Simulation summary

Calculations on MnCo5Al4 in P4/mmm (gap: HSE06) with r2SCAN, with independent particles yield a layer thickness d (OD = 3, λ = 193 nm) of 54 nm, a film RI at 193 nm of 2.09 and a film extinction coefficient at 193 nm of 1.96.
Calculations on Mg2 Te3 Zn1 in No. 36 with HSE yield a theoretical direct band gap of 2.95 eV, a theoretical energy gap including spin-orbit interaction of 2.66 eV, a D_calc of 4.28 g/cm^3 and a decomposition energy (negative if stable) of 10 meV atom⁻¹.
Calculations on B4 Mo1 Y1 in No. 55 (temperature: 300) with Boltzmann equation in r2SCAN yield a r²SCAN-calculated mean κ_ph at 300 K of 43.48 W/m-K, a minimum principal component of κ_ph(300 K) from the BTE at the r²SCAN level of 39.13 W/m-K, a lattice thermal conductivity anisotropy ratio κ_max/κ_min at 300 K (BTE, r2SCAN) of 1.24, a mean relative phonon linewidth at 300 K (r2SCAN) of 0.4 % and a fractional contribution of intermode tunnelling to κ_ph at T = 300 K from the phonon Boltzmann equation in r2SCAN of 0.67 %.
Calculations on Ba2 In1 Pb1 in No. 38 with r2SCAN+rVV10, for the best-conducting or the mean polarisation (remark: above a zero of ε1 at 0.67 eV that is too damped to count) yield a lowest plasmon energy (best-conducting or mean polarization) of 9.60 eV.
With r²SCAN, we obtain for TlPaO3 in Pm-3m a D_calc of 9.57 g/cm^3, a decomposition energy (negative if stable) of -44 meV atom⁻¹ and a crystal binding energy relative to isolated atoms of 6.34 eV atom⁻¹.
Calculations on K2V3O8 in P4bm with r²SCAN (remark: the magnetic order is undecided) yield a net spin moment of 0.08 Bohr magnetons per atom.
Calculations on RbCu3Se2 in C2/m with HSE yield a formation energy from the elements of -0.59 eV atom⁻¹.
Calculations on NbO2I in Pnma with HSE yield a theoretical energy band gap of 1.72 eV.
With r²SCAN, we obtain for Ge2 Ni1 in No. 64 a modulus of rigidity (G) of 52 GPa and a Young's modulus (Y) of 136 GPa.
Calculations on Br5 Ca4 P1 in No. 12 (temperature: 300, bands: hse06, carriers: electrons, doping: 19) with phonons at Γ and the response to a field (r2SCAN) yield a zero-frequency dielectric constant ε(0) given to AMSET of 7.3 and a polar phonon effective energy ħω_eff of 29 meV.
Calculations on Bi1 Br1 Sb1 Se1 in No. 166 (temperature: 300) with Boltzmann equation in PET-MAD, on a structure that the potential relaxed and DFT didn't yield a Tr(κ_L)/3 at 300 K (BTE, ML interatomic potential) of 2.61 W/m-K, a mean lattice contribution to the thermal conductivity at 300 K with all elements monoisotopic (Boltzmann equation, machine-learnt potential) of 2.63 W/m-K, an avg. phonon linewidth/frequency (300 K, BTE, ML potential) of 3.11 %, a relative coherence contribution to the lattice thermal conductivity at 300 K (BTE, machine-learned potential) of 2.28 %, a relative weight of the four-phonon channel in the scattering of phonons that carry heat, from MLIP-based Boltzmann transport at 300 K of 12.9 % and a phonon mean free path at 50% cumulative lattice thermal conductivity at 300 K (BTE, machine-learning potential) of 24.9 nm.
With r²SCAN, we obtain for Li5 Nb1 O5 in No. 12 a r2SCAN-BTE phonon thermal conductivity at 300 K, maximised over all directions of 6.38 W/m-K.
With the Bethe-Salpeter equation for an X-ray absorption spectrum (on r2SCAN's bands), we obtain for SrS3 in Aea2 (remark: at one of S's 2 sites) a σ_abs at the first S K-edge XAS peak (BSE) of 0.36 Mb.
Calculations on Al1 C3 Ta4 in No. 194 with r²SCAN yield a mean atomic volume of 12.8 A^3/atom. Measurements on it find a volume of 12.64 Å³/atom (293 K, diffraction).
With r²SCAN, we obtain for a (213) slab of B2 C1 Ni2 Y1 in No. 139 (non-spin-polarized) an E_vac − E_F of 3.66 eV.
Calculations on MnZr2O6 in C2/m with r2SCAN+U yield a modulus of rigidity (G) of 111 GPa and a Young's modulus (Y) of 284 GPa.
With r2SCAN, of the electrons alone, at long wavelengths, we obtain for O4 Sc1 Y1 in No. 8 a birefringence magnitude of 0.175 and an index of refraction (n) of 2.049.
Calculations on YCu2Si2 in I4/mmm with r²SCAN yield a mean atomic volume of 15.6 A^3/atom.
With r²SCAN, we obtain for K3 O4 V1 in No. 198 a D_calc of 2.73 g/cm^3, a decomposition energy (negative if stable) of 17 meV atom⁻¹ and a crystal binding energy relative to isolated atoms of 4.68 eV atom⁻¹.
Calculations on N4 W1 Zn3 in No. 31 with HSE yield an aa component of the lattice thermal conductivity tensor at 300 K (phonon Boltzmann equation, DFT-HSE06) of 36.42 W/m-K, a bb component of the lattice thermal conductivity tensor at 300 K (BTE with HSE06 force constants) of 33.01 W/m-K, a phonon thermal conductivity along c at 300 K from Boltzmann transport calculations with the HSE06 hybrid functional of 40.95 W/m-K, a HSE06 BTE mean free path Λ_50 at 50% thermal conductivity accumulation at 300 K of 223.7 nm, a HSE06-BTE average κ_lat at 300 K with no isotope scattering of 40.76 W/m-K and a fractional four-phonon scattering rate Γ_4/Γ_tot of heat-carrying phonons at 300 K from the HSE06 Boltzmann transport equation (BTE) of 7.3 %.
With r2SCAN's bands fitted to HSE06's (with spin-orbit coupling), we obtain for Hg1 Mg2 Se5 Zn2 in No. 5 (temperature: 900, bands: hse06, carriers: electrons, doping: 19) a band gap used in the calculation (HSE06 with spin-orbit coupling) of 2.17 eV.
Calculations on Ca3 Ir2 Sn2 in No. 57 with r2SCAN+rVV10 yield a theoretical energy band gap of 0.00 eV.
Calculations on Ni3 Sb4 Zr3 in No. 220 with Boltzmann equation in the hybrid HSE06 yield a wave-like tunneling fraction of κ_L at 300 K from the Boltzmann transport equation with HSE06 of 6.58 %, a ratio of κ_L along the most conductive direction to that along the least conductive at 300 K (Boltzmann transport, HSE06) of 1.00, a LTC in the most thermally resistive direction at 300 K from the phonon Boltzmann equation at the HSE06 level of 4.46 W/m-K, a mean ratio of phonon linewidth to phonon frequency at 300 K from the Boltzmann equation with HSE06 force constants of 0.64 %, a HSE06-BTE ⟨κ_l⟩ at 300 K of 4.46 W/m-K and an orientation-averaged phonon thermal conductivity at 300 K for a crystallite size of 20 nm, calculated with the HSE06 hybrid functional of 2.03 W/m-K. Measurements on it find a thermal conductivity of 4.3 W/(m K) (polycrystal, 295 K, measured total thermal conductivity).
Calculations on N1 Pb1 Zr2 in No. 194 with r²SCAN yield a ħω_p (r²SCAN) of 5.55 eV, a line resistivity at 8 nm linewidth and 300 K (square cross-section, r2SCAN) of 25.7 μΩ cm, a ρ_ph(77 K) from Ziman's formula with r2SCAN of 2.88 μΩ cm, a Drude mean free time of electrons at 300 K from the r2SCAN functional of 7.8 fs, a temperature coefficient of resistivity (TCR) due to electron-phonon scattering at 300 K of 0.386 % per K and a resistivity anisotropy ρ_max/ρ_min (r2SCAN) of 2.26.
Calculations on C1 Sc1 Ta1 in No. 59 with r2SCAN with the coupling to phonons yield a Sommerfeld constant γ from r2SCAN of 2.70 mJ/(mol K²).
With r²SCAN, we obtain for a (10-11) slab of Al2 C1 N2 Ti5 in No. 166 an E_surf of 2.13 J m-2.
Calculations on a (10-13) slab of C2 Ti3 in No. 164 with r²SCAN yield an E_surf of 2.05 J m-2.
With r2SCAN+rVV10, we obtain for a (331) slab of ordered Ga0.875Al0.125As in No. 216 (remark: may be polar) an E_surf of 1.07 J m-2.
Calculations on a (-112) slab of La2 Mg1 O12 Sr2 Ti3 in No. 1 with r²SCAN yield an E_surf of 1.26 J m-2.
With r²SCAN, we obtain for ordered Zr0.25Ti0.75 in No. 191 a maximum magnetic moment on an individual atom of 0.84 Bohr magnetons, a spontaneous magnetization of 0.00 T, a magnitude of the spin polarization at the Fermi level of 0.00 % and an energy advantage of parallel spin alignment over the best alternative arrangement of -16 meV per magnetic atom.
Calculations on Ag2MoCl6 in R-3 with HSE yield a theoretical direct band gap of 1.06 eV.
With r2SCAN+U, we obtain for Gd7Ti8O26 in P1 (remark: without LO-TO splitting) a highest Γ-point phonon frequency of 817 cm⁻¹.